Calculated properties

tetragonal Bi2 O2 Se1 (101) surface (I4/mmm), film 11.1 angstroms in thickness / PBE0@PBE / computed smallest direct gap 2.833 eV
orthorhombic O5 Ta2 (010) surface (Pmmn), film 13.1 angstroms in thickness / PW91 / computed smallest direct gap 2.005 eV [experiment: bulk O5 Ta2 (Amm2): band gap = 4.0 eV (powder, diffuse reflectance)]